First-principles data

Within r²SCAN, TiNiIrPt (space group Pmmm) is found to have an unscreened Drude ħω_p of 3.88 eV, a smallest eigenvalue of the unscreened plasma frequency tensor of 3.26 eV, a percentage of solar radiation absorbed by an opaque slab of 38 %, a visible light transmittance of a 10 nm film of 7 %, a bandwidth of hyperbolic dispersion of 0.00 eV and an average interband contribution to Im(ε) in the 800–2500 nm range of 30.

Within r²SCAN, LaZnSi2 (space group I41/amd) is found to have an unscreened Drude ħω_p of 3.43 eV, a smallest eigenvalue of the unscreened plasma frequency tensor of 2.56 eV, a ħω of the lowest plasmon of 14.83 eV, a plasmonic figure of merit −ε′/ε″ at 633 nm of 0.28, a percentage of solar radiation absorbed by an opaque slab of 38 % and a visible light transmittance of a 10 nm film of 22 %.

Within r²SCAN, Pd7As (space group Fm-3m) is found to have an unscreened Drude ħω_p of 3.38 eV, a ħω of the lowest plasmon of 22.06 eV, a plasmonic figure of merit −ε′/ε″ at 633 nm of 0.42, a percentage of solar radiation absorbed by an opaque slab of 32 %, a visible light transmittance of a 10 nm film of 16 % and an average interband contribution to Im(ε) in the 800–2500 nm range of 63.

Within r2SCAN+rVV10, TaS2 (space group P6_3/mmc) is found to have an unscreened Drude ħω_p of 2.14 eV, a smallest eigenvalue of the unscreened plasma frequency tensor of 0.85 eV, a ħω of the lowest plasmon of 0.82 eV, an onset of interband transitions of 1.57 eV, a width Δ(ħω) of the transparency band above the plasmon of 0.76 eV and a percentage of solar radiation absorbed by an opaque slab of 73 %. As measured, TaS2 (P63/mmc) has a plasma energy of 2.98 eV (roughly, in the basal plane, from the integrated optical conductivity, on a single crystal).

Ti6ZnSe2 (space group P-62m) was studied in r²SCAN, where its unscreened Drude ħω_p equals 1.81 eV, its smallest eigenvalue of the unscreened plasma frequency tensor equals 1.64 eV, its ħω of the lowest plasmon equals 11.28 eV, its plasmonic figure of merit −ε′/ε″ at 633 nm equals 0.23, its percentage of solar radiation absorbed by an opaque slab equals 41 % and its visible light transmittance of a 10 nm film equals 23 %.

Within r²SCAN, Zr3NiIr2ZnGa2 (space group Amm2) is found to have an unscreened Drude ħω_p of 3.32 eV, a smallest eigenvalue of the unscreened plasma frequency tensor of 2.02 eV, a ħω of the lowest plasmon of 16.18 eV, a percentage of solar radiation absorbed by an opaque slab of 43 %, a visible light transmittance of a 10 nm film of 19 % and a bandwidth of hyperbolic dispersion of 0.00 eV.

La4Au2O (space group Cmce) was studied in r²SCAN, where its unscreened Drude ħω_p equals 2.34 eV, its smallest eigenvalue of the unscreened plasma frequency tensor equals 1.45 eV, its ħω of the lowest plasmon equals 11.84 eV, its plasmonic figure of merit −ε′/ε″ at 633 nm equals 0.38, its percentage of solar radiation absorbed by an opaque slab equals 43 % and its visible light transmittance of a 10 nm film equals 35 %.

Within r²SCAN, MgNiSn3 (space group Cmmm) is found to have an unscreened Drude ħω_p of 4.72 eV, a smallest eigenvalue of the unscreened plasma frequency tensor of 3.24 eV, a ħω of the lowest plasmon of 13.54 eV, a plasmonic figure of merit −ε′/ε″ at 633 nm of 0.25, a percentage of solar radiation absorbed by an opaque slab of 36 % and a visible light transmittance of a 10 nm film of 20 %.